Na2TaO3 (C2/m) by PET-OMat-S (machine-learned potential) => shear modulus (Hill average) 55.76 GPa, Young's modulus (Hill average) 138.3 GPa, Poisson's ratio (Hill average) 0.240, longitudinal speed of sound in a polycrystal 5.083 km/s, transverse speed of sound in a polycrystal 2.972 km/s, elastic Debye temperature 427.9 K
Sn7Si (tin silicide) (P-43m) by DFT (PBEsol) (remark: doubtful) => shear modulus (Hill average) 18.20 GPa, Young's modulus (Hill average) 48.13 GPa, elastic constant C11 67.10 GPa, elastic constant C12 34.22 GPa, elastic constant C44 19.47 GPa, Poisson's ratio (Hill average) 0.322
Ti-Ta-Co-Al compound Ti2TaCo6Al3 (Pmm2) by MACE-MPA-0 (machine-learned potential) => shear modulus (Hill average) 66.62 GPa, Young's modulus (Hill average) 177.5 GPa
CdMgF4 (cadmium magnesium fluoride) (Cmmm) by DFT (PBEsol) => shear modulus (Hill average) 30.98 GPa, Young's modulus (Hill average) 83.71 GPa, Poisson's ratio (Hill average) 0.351, longitudinal speed of sound in a polycrystal 5.482 km/s, transverse speed of sound in a polycrystal 2.626 km/s
cubic barium zirconate, Pm-3m starting model by MACE-MPA-0 (machine-learned potential) => shear modulus (Hill average) 85.49 GPa, Young's modulus (Hill average) 215.5 GPa, elastic constant C11 285.3 GPa, elastic constant C12 81.92 GPa, elastic constant C44 76.13 GPa, Poisson's ratio (Hill average) 0.260 [experiment: shear modulus = 97.2 GPa (polycrystal, 96% dense, 298 K), Young's modulus = 240.5 GPa (polycrystal, 96% dense, 298 K), Poisson's ratio = 0.31]
baddeleyite titanium dioxide by PET-OMat-S (machine-learned potential) => shear modulus (Hill average) 79.89 GPa, Young's modulus (Hill average) 201.9 GPa, Poisson's ratio (Hill average) 0.264, longitudinal speed of sound in a polycrystal 7.497 km/s, transverse speed of sound in a polycrystal 4.245 km/s, elastic Debye temperature 653.0 K [experiment: TiO2 (phase not stated): transverse speed of sound = 5.13 km/s (298 K); TiO2 (rutile, P42/mnm): shear modulus = 112.4 GPa (ultrasonic), Poisson's ratio = 0.28, longitudinal speed of sound = 9.21 km/s (isotropic polycrystalline average), Debye temperature = 760 K; TiO2 (tetragonal): Young's modulus = 287 GPa (polycrystal, 293 K)]
Ti2NbTaSi8 (titanium niobium tantalum silicide) (Pmm2) by PET-OMat-S (machine-learned potential) => shear modulus (Hill average) 81.45 GPa, Young's modulus (Hill average) 205.4 GPa, Poisson's ratio (Hill average) 0.261, longitudinal speed of sound in a polycrystal 6.715 km/s, transverse speed of sound in a polycrystal 3.820 km/s, elastic Debye temperature 515.7 K
Ba3LaAs2 (barium lanthanum arsenide) (Immm) by MACE-MPA-0 (machine-learned potential) => shear modulus (Hill average) 15.65 GPa, Young's modulus (Hill average) 39.76 GPa
La2ScGaO6 (lanthanum scandium gallium oxide) (Fm-3m) by MACE-MPA-0 (machine-learned potential) => shear modulus (Hill average) 43.40 GPa, Young's modulus (Hill average) 120.2 GPa, elastic constant C11 305.5 GPa, elastic constant C12 109.7 GPa, elastic constant C44 23.38 GPa, Poisson's ratio (Hill average) 0.386
2H-WS2 (P63/mmc) by rVV10 => shear modulus (Hill average) 39.31 GPa, Young's modulus (Hill average) 97.05 GPa, elastic constant C11 226.4 GPa, elastic constant C12 53.07 GPa, elastic constant C13 13.32 GPa [experiment: WS2 (P63/mmc): Young's modulus = 302.4 GPa (monolayer)]
Si3Ge2Sn (Imm2) by DFT (PBEsol) => shear modulus (Hill average) 46.89 GPa, Young's modulus (Hill average) 116.0 GPa, Poisson's ratio (Hill average) 0.236, Vickers hardness (empirical estimate) 7.080 GPa, longitudinal speed of sound in a polycrystal 5.696 km/s, transverse speed of sound in a polycrystal 3.346 km/s
LiAsCr4O8 (Imm2) by SevenNet-0 (machine-learned potential) (remark: doubtful) => shear modulus (Hill average) 20.21 GPa, Young's modulus (Hill average) 57.77 GPa, Poisson's ratio (Hill average) 0.429, longitudinal speed of sound in a polycrystal 6.018 km/s, transverse speed of sound in a polycrystal 2.124 km/s, elastic Debye temperature 322.6 K
cubic potassium germanium iodide by PET-MAD-S 1.6 (machine-learned potential) => shear modulus (Hill average) 10.98 GPa, Young's modulus (Hill average) 27.54 GPa, elastic constant C11 45.06 GPa, elastic constant C12 5.42 GPa, elastic constant C44 7.24 GPa, Poisson's ratio (Hill average) 0.254
B3Al2NP4 (Cm) by PET-OMAD-S (machine-learned potential) => shear modulus (Hill average) 25.55 GPa, Young's modulus (Hill average) 70.59 GPa, Poisson's ratio (Hill average) 0.381, longitudinal speed of sound in a polycrystal 7.392 km/s, transverse speed of sound in a polycrystal 3.237 km/s, elastic Debye temperature 438.6 K
BaCu2Se2 (barium copper selenide) (I4/mmm) by WC => shear modulus (Hill average) 22.44 GPa, Young's modulus (Hill average) 60.27 GPa, elastic constant C11 115.7 GPa, elastic constant C12 25.14 GPa, elastic constant C13 47.48 GPa
VSiC2 (P3m1) by SevenNet-0 (machine-learned potential) => shear modulus (Hill average) 54.96 GPa, Young's modulus (Hill average) 151.0 GPa, elastic constant C11 273.1 GPa, elastic constant C12 145.8 GPa, elastic constant C13 159.6 GPa, elastic constant C33 324.1 GPa
tellurium dioxide (TeO2) (P42/mnm) by PBEsol+D3(BJ) => shear modulus (Hill average) 48.39 GPa, Young's modulus (Hill average) 132.3 GPa, elastic constant C11 185.9 GPa, elastic constant C12 152.4 GPa, elastic constant C13 141.5 GPa, elastic constant C33 268.3 GPa [experiment: TeO2 (P41212): Young's modulus = 45 GPa; TeO2 (paratellurite, P41212): shear modulus = 19 GPa (298 K, isotropic average)]
rock-salt germanium monosulfide by PET-OMat-S (machine-learned potential) => shear modulus (Hill average) 37.45 GPa, Young's modulus (Hill average) 93.93 GPa, elastic constant C11 160.1 GPa, elastic constant C12 15.48 GPa, elastic constant C44 23.31 GPa, Poisson's ratio (Hill average) 0.254
TaNbSb2 (tantalum niobium antimonide) (Imm2) by PET-OMAD-S (machine-learned potential) => shear modulus (Hill average) 65.46 GPa, Young's modulus (Hill average) 169.9 GPa, Poisson's ratio (Hill average) 0.298, longitudinal speed of sound in a polycrystal 4.684 km/s, transverse speed of sound in a polycrystal 2.513 km/s, elastic Debye temperature 304.2 K
Ba2SrSn3O9 (barium strontium tin oxide) (Cmmm) by MACE-MPA-0 (machine-learned potential) => shear modulus (Hill average) 82.65 GPa, Young's modulus (Hill average) 205.8 GPa, Poisson's ratio (Hill average) 0.245, longitudinal speed of sound in a polycrystal 6.072 km/s, transverse speed of sound in a polycrystal 3.529 km/s, elastic Debye temperature 479.3 K
Al3PAs2 (P3m1), using the Ga3PAs2 cell parameters by GFN1-xTB (tight binding) => shear modulus (Hill average) 27.58 GPa, Young's modulus (Hill average) 68.01 GPa, elastic constant C11 84.54 GPa, elastic constant C12 25.30 GPa, elastic constant C13 18.59 GPa, elastic constant C33 88.21 GPa
RuCo3Si8 (C2/m) by PET-OMat-S (machine-learned potential) => shear modulus (Hill average) 48.52 GPa, Young's modulus (Hill average) 131.9 GPa, Poisson's ratio (Hill average) 0.359, longitudinal speed of sound in a polycrystal 6.568 km/s, transverse speed of sound in a polycrystal 3.077 km/s, elastic Debye temperature 432.4 K
h-scandium nitride (P63/mmc) by DFT (PBEsol) => shear modulus (Hill average) 70.64 GPa, Young's modulus (Hill average) 186.3 GPa, Poisson's ratio (Hill average) 0.319, longitudinal speed of sound in a polycrystal 8.464 km/s, transverse speed of sound in a polycrystal 4.364 km/s
InAlSb2 (indium aluminum antimonide) (P3m1) by PET-OMat-S+D3(BJ) (machine-learned potential) => shear modulus (Hill average) 20.34 GPa, Young's modulus (Hill average) 53.11 GPa, elastic constant C11 76.51 GPa, elastic constant C12 32.24 GPa, elastic constant C13 26.70 GPa, elastic constant C33 85.48 GPa
Mo6GaAs (Pm-3) by PET-OMAD-S (machine-learned potential) => shear modulus (Hill average) 124.0 GPa, Young's modulus (Hill average) 316.7 GPa, elastic constant C11 455.3 GPa, elastic constant C12 126.6 GPa, elastic constant C44 102.6 GPa, Poisson's ratio (Hill average) 0.277
Ba2Zr2Ti3O12 (barium zirconium titanium oxide) (R-3) by SevenNet-l3i5+D3(BJ) (machine-learned potential) => shear modulus (Hill average) 59.00 GPa, Young's modulus (Hill average) 151.7 GPa, elastic constant C11 248.2 GPa, elastic constant C12 105.8 GPa, elastic constant C13 72.22 GPa, elastic constant C33 131.9 GPa
Cd5ZnS5Se (P2) by Stillinger-Weber (force field) => shear modulus (Hill average) 37.70 GPa, Young's modulus (Hill average) 94.10 GPa, Poisson's ratio (Hill average) 0.248, longitudinal speed of sound in a polycrystal 4.786 km/s, transverse speed of sound in a polycrystal 2.770 km/s, elastic Debye temperature 315.5 K
Cd2AsCl (P3m1) by AM05 => shear modulus (Hill average) 7.25 GPa, Young's modulus (Hill average) 20.06 GPa, elastic constant C11 60.74 GPa, elastic constant C12 48.57 GPa, elastic constant C13 15.41 GPa, elastic constant C33 25.21 GPa
Fe-Rh-Co-Ga compound Fe3Rh2Co3Ga2 (P4mm) by MACE-MPA-0 (machine-learned potential) => shear modulus (Hill average) 88.20 GPa, Young's modulus (Hill average) 229.5 GPa, elastic constant C11 270.9 GPa, elastic constant C12 150.0 GPa, elastic constant C13 157.5 GPa, elastic constant C33 257.0 GPa
Fe-Co compound Fe5Co2 (C2/m) by MACE-MPA-0 (machine-learned potential) => shear modulus (Hill average) 97.26 GPa, Young's modulus (Hill average) 252.8 GPa, Poisson's ratio (Hill average) 0.300, longitudinal speed of sound in a polycrystal 6.514 km/s, transverse speed of sound in a polycrystal 3.484 km/s, elastic Debye temperature 509.5 K
In2AlP3 (indium aluminum phosphide) (P3m1) by GFN1-xTB (tight binding) => shear modulus (Hill average) 27.28 GPa, Young's modulus (Hill average) 72.21 GPa, elastic constant C11 108.0 GPa, elastic constant C12 50.20 GPa, elastic constant C13 44.82 GPa, elastic constant C33 117.0 GPa
Cu2InGaO4 (copper indium gallium oxide) (P-3m1) by PBEsol+U => shear modulus (Hill average) 34.76 GPa, Young's modulus (Hill average) 96.29 GPa, elastic constant C11 185.5 GPa, elastic constant C12 84.83 GPa, elastic constant C13 102.1 GPa